First-principles data

SnO (space group Pmn21) by DD-r²SCANH with spin-orbit coupling => computed E_g 2.4 eV; vs observed: SnO (P4/nmm): band gap = 0.7 eV